HSE06 gives gold at the hafnium position in rock-salt hafnium carbide in Fm-3m (1/16 substitution) a DOS near EF (about ±0.4 eV) of 0.132 states/eV per atom.
r2SCAN gives Pb substituting for Si in PtGaSi in F-43m (1 in 8) a DOS near EF (about ±0.4 eV) of 0.298 states/eV per atom.
r2SCAN+D4 predicts that sulfur at the chlorine position in rhombohedral Rb2AuCl in R-3m (1/7 substitution) has a net magnetic moment of the simulation cell (spin only) of 1 μB and a largest atomic spin magnetic moment of 0.855 μB.
HSE06 predicts that a (110) slab of tetragonal HfZr3NbN5 in I4mm (t_film = 9.0 Å) (remark: doubtful: the cells may differ in a second way, such as a distortion that only some of them made, so their differences needn't come from the stated change) has a DOS near EF (about ±0.2 eV) of 0.189 states/eV per atom.
HSE03 gives a slab cut parallel to the (010) plane of AuAsTe (slab thickness of about 8 Å, indexed in the ordered cell, As atoms nearest the surface replaced with P) a DOS near EF (about ±0.2 eV) of 0.295 states/eV per atom.
PBEsol gives trigonal Cs3RbK2Sb2 in P3m1 (remark: doubtful: the gap is so narrow that the bands may be inverted) an electron band mass of 0.15 mₑ.
LDA gives a neutral selenium monovacancy in tetragonal lithium aluminum selenide in I-42d (32-atom host supercell) a theoretical largest energy gap near the Fermi level of 2.507 eV and a theoretical HOMO-LUMO energy gap ΔEHL of 2.507 eV. In the lab, undoped LiAlSe2 (Pna21) shows a band gap of 3.6 eV (powder, optical band gap).
PBEsol gives a neutral phosphorus interstitial in monoclinic In3Al5PAs7 in Pm (32-atom simulation cell, with respect to the elemental phases) a formation energy of 2.70 eV.
PET-OMat-S (machine-learned potential) gives a (101) slab of tetragonal NbPd2Al3 in P4/mmm (t_film = 5.6 Å) a γ_surf of 1.57 J/m2.
r2SCAN predicts that a neutral sulfur monovacancy in rhombohedral Y8GeSe3S3 in R-3m (30-atom host supercell) has a DOS near EF (about ±0.4 eV) of 0.458 states/eV per atom.
r2SCAN gives a neutral boron monovacancy (site 2 of 3) in trigonal InB3N4 in P3m1 (32-atom host supercell) an average outward breathing displacement of the defect's nearest neighbours of 0.167 Å and a maximum displacement of a host atom from its unrelaxed position of 0.176 Å.
PBEsol gives cubic MgScAu2 in Fm-3m a volume per atom of 18.0 Å^3/atom.
PET-OMat-S (machine-learned potential) predicts that Ca6ZnAl in I4/mmm has a VRH shear modulus G of 15.17 GPa, a Young's modulus (Voigt–Reuss–Hill average) of 36.93 GPa, an elastic modulus C11 of 42.86 GPa, an elastic modulus C12 of 9.74 GPa, an elastic modulus C13 of 15.55 GPa and an elastic modulus C33 of 29.55 GPa.
r2SCAN predicts that tetragonal Mg2Y4MnCrB2 in I4/mmm (remark: doubtful: the average over energy may be far from the value at the Fermi level itself, and can even change the other way) has a DOS near EF (about ±0.4 eV) of 0.578 states/eV per atom.
PBEsol gives a (10-11) slab of rhombohedral Pt2Sn3 in R-3c (t_film = 8.3 Å) a γ_surf of 1.03 J/m2.
LDA predicts that the (010) surface of Sc3Ga2N5 in Immm (8.9 Å film) has a CBM depth below vacuum of 3.73 eV.